DFT results

compound  symmetry  case  method  remark  result  lab value
NaYAsBr  P4/mmm  -3% biaxial strain in the (001) plane  r2SCAN  without LO-TO splitting  top zone-centre optical mode 227 cm^-1  -
tetragonal SrSnO3  I4/mcm  -  RPBE  -  average volume per atom 14.4 Å³/atom  SrSnO3 (Pnma): volume = 13.07 Å³/atom (diffraction)
manganese monoselenide (MnSe)  #119  -  WC  -  largest local magnetic moment (spin contribution) 4.070 μ_B  -
Na2PtO2 (sodium platinum oxide)  #71  +2.4% biaxial strain in the (001) plane  TPSS  -  me* 0.92 m0  -
intermetallic NiAuIn2  #10  -  PBEsol  -  shortest In nearest-neighbour distance 2.626 Å; longest In bond length in the first coordination shell 2.963 Å  -
VWSe2Te2  #187  -  rev-vdW-DF2  -  E_form -0.39 eV atom⁻¹  -
Ca2CdGe (calcium cadmium germanide)  #69  +2% uniaxial strain along [001]  revPBE  -  average volume per atom 27.1 Å³/atom  -
ordered Sn0.3Si0.7  #160  -  PBEsol  doubtful: the gap is so narrow that the bands may be crossed or inverted  theoretical VBM–CBM gap 0.06 eV  -
intermetallic GaTa  #65  +3% uniaxial strain along [010]  MACE-MPA-0 (machine-learned potential)  without LO-TO splitting  top zone-centre optical mode 203 cm^-1  -
intermetallic Au4InAg  #146  +2% biaxial strain in the (0001) plane, other dimensions held  PBEsol  doubtful  strain energy per atom 12.95 meV atom⁻¹  -
stishovite (SiO2)  P42/mnm  -  WC  doubtful: it includes the strain energy of another functional's geometry  energy relative to the Cc phase 56.85 meV atom⁻¹  -
dinickel germanide (Ni2Ge)  #194  -  PBEsol  -  average volume per atom 11.5 Å³/atom  -
PdPt5Ge3 (palladium platinum germanide)  #38  at 12 GPa  PBE  -  theoretical VBM–CBM gap 0.00 eV  -
SrVO3 (strontium vanadium oxide)  #221  on the lattice of SrMoO3  RPBE  -  near-Fermi-level density of states (DOS, window half-width ≈ 0.2 eV) 0.384 states/eV per atom; near-EF spin polarization 73.65 %; largest local magnetic moment (spin contribution) 0.977 μ_B  -
molybdenum (Mo)  -  at 4 GPa  r2SCAN  -  near-Fermi-level density of states (DOS, window half-width ≈ 0.2 eV) 0.566 states/eV per atom; average Fermi velocity 8.433 10⁵ m/s  -
Al3InAsSb3  #8  -  PET-OMat-S (machine-learned potential)  -  modulus of rigidity (Hill average) 26.07 GPa; Young's modulus E in the Hill approximation 66.43 GPa; Poisson's ratio (Hill) 0.274; estimated Vickers hardness (empirical correlation) 3.937 GPa; longitudinal sound velocity vl (polycrystalline) 4.349 km/s; polycrystalline transverse sound velocity 2.426 km/s  -